| Formula | Symmetry | Case | expt. | Method | Remark | Highest zone-center phonon [cm⁻¹] |
|---|---|---|---|---|---|---|
| Mg$_{2}$TiO$_{4}$ | P-3m1, no. 164 | in the Mg$_{2}$SiO$_{4}$ lattice | unstrained Mg2TiO4 (alloy, Fd-3m): highest zone-centre phonon 728 cm⁻¹ (Raman spectroscopy) | MACE-MPA-0 (machine-learned potential) | without LO-TO splitting | 781 |
| LiBiO$_{3}$ | R-3c, no. 167 | - | - | MACE-MPA-0 (machine-learned potential) | without LO-TO splitting | 635 |